Calculations on TaVO5 in P21/m, monoclinic (at 6 GPa) with r²SCAN yield a volume per atom of 12 A^3/atom. In experiments on TaVO5 (Pnma) at ambient pressure, the volume is 16.19 Å³/atom (diffraction).